First-principles data

Bi2In2LuAs [P-6m2, no. 187] (at 0.5 GPa) was studied in DFT-LDA, where its mean atomic volume equals 34 Å³/atom.
Within DFT-LDA, Ga7N2P5 [R3m, no. 160] is found to have a mean atomic volume of 17 Å³/atom.
Co2VTiSi2 [P21/m, no. 11] (+2% biaxial strain in the (001) plane) was studied in MACE-MPA-0 (machine-learned potential), where its mean atomic volume equals 13 Å³/atom.
Experiment gives Bi2O3 (P21/c) a volume of 16.51 Å³/atom (diffraction). Within r2SCAN meta-GGA, α-bismuth(III) oxide is found to have a mean atomic volume of 17 Å³/atom.
As measured, unstrained CuInSe2 (I-42d) has a volume of 24.30 Å³/atom (293 K, diffraction). Within GGA-PBEsol, chalcopyrite copper indium diselenide (-1% uniaxial strain along [001]) is found to have a mean atomic volume of 24 Å³/atom.
Nb3W [P4/mmm, no. 123] was studied in PW91, where its mean atomic volume equals 18 Å³/atom.
Co3Sn3Si [Cm] (+2% biaxial strain in the (001) plane) was studied in DFT-LDA, where its mean atomic volume equals 16 Å³/atom.
As measured, unstrained NiTe2 (P-3m1) has a volume of 22.94 Å³/atom (diffraction). Within PBE+D3(BJ), 1T-nickel ditelluride (-2% biaxial strain in the (0001) plane) is found to have a mean atomic volume of 21 Å³/atom.
K3Ta2NbO9 [P4/mmm] was studied in SevenNet-l3i5 (machine-learned potential), where its mean atomic volume equals 13 Å³/atom.
Within PET-OMat-S (machine-learned potential), K2AuInCl6 [Fm-3m] is found to have a mean atomic volume of 29 Å³/atom.
Measurements on Co2Sc (Fd-3m) find a volume of 13.63 Å³/atom (diffraction). C15 Co2Sc was studied in SevenNet-l3i5 (machine-learned potential), where its mean atomic volume equals 14 Å³/atom.
Al5CoW2 [P4/mmm, no. 123] (+0.5% uniaxial strain along [100]) was studied in EAM (force field), where its mean atomic volume equals 16 Å³/atom.
When Na3Sb (P63/mmc) is measured, the volume is 29.48 Å³/atom (diffraction). cubic Na3Sb [Fm-3m] was studied in GGA-PBE, where its mean atomic volume equals 27 Å³/atom.
Within GGA-PBEsol, NiZrGe2 [Pmn21, no. 31] (+2% biaxial strain in the (010) plane) is found to have a mean atomic volume of 16 Å³/atom.
Ge2As2Te5 [P-3m1, no. 164] (P-3m1 order with 29% unlike pairs) was studied in rVV10, where its mean atomic volume equals 29 Å³/atom.
Within PBE+D3(BJ), WMoO4 [Cm] is found to have a mean atomic volume of 11 Å³/atom.